DFT (PBEsol) predicts that rhombohedral HgCd4Se2Te3 [R3m, no. 160] has a volume per atom of 31.9 Å^3/atom.

r2SCAN meta-GGA predicts that Ta3Ru4Cu [Pmmm] (+2% uniaxial strain along [001]) has a unit-cell parameter a of 3.201 Å, a lattice parameter b of 4.306 Å, a c-axis lattice parameter of 8.820 Å, a theoretical density of 13.80 g cm⁻³, an average nearest-neighbor distance of 2.636 Å and a minimum first-shell coordination distance d_min of Ta of 2.572 Å.

HSE06 hybrid DFT predicts that hexagonal YScCSe [P63mc, no. 186] has a lowest optical phonon frequency at Γ (imaginary shown as negative) of 82.14 cm-1.

DFT (PBEsol) predicts that Y2V2O7 [Fd-3m] (at 6 GPa) has a spin polarization around the Fermi energy of 97.38 % and a maximum local spin moment of 0.998 μ_B.

HSE06 hybrid DFT gives BaTa2Se2S4 [Cm] (at 0.5 GPa) a calculated bandgap energy of 1.73 eV.

DFT (PBEsol) gives orthorhombic hafnium orthosilicate [Cmmm, no. 65] (in the TiSiO4 lattice) a reciprocal of the direction-averaged inverse hole effective mass of 1.585 mₑ.

r2SCAN meta-GGA gives orthorhombic Ta2Nb2Ru5 [Immm, no. 71] a volume per atom of 15.5 Å^3/atom.

PBEsol+U gives Ag2AlFeCl6I2 [P1] (no spin) (remark: doubtful: it includes the strain energy of another functional's geometry) a total energy with respect to the ferromagnetically initialised solution of 3229 meV per Fe atom.

rVV10 predicts that thiourea phase V (CH4N2S) (at 4 gigapascals) has a volume per atom of 8.8 Å^3/atom. Experiment gives CH4N2S (Pnma) at ambient pressure a volume of 11.27 Å³/atom (diffraction).

PET-MAD-S 1.6 (machine-learned potential) gives monoclinic Cs3Au2I [C2/m, no. 12] (C2/m atomic arrangement) a bulk modulus K of 9 GPa.

HSE06+D3 gives trigonal Ga7AlTeSe7 [P3m1, no. 156] (under uniaxial strain of -0.5% in the [1-100] direction) an average strain perpendicular to the loading direction of 0.102 %.

DFT (PBEsol) predicts that rhombohedral Tl2PbMo2O8 [R-3m, no. 166] has a volume per atom of 17.2 Å^3/atom.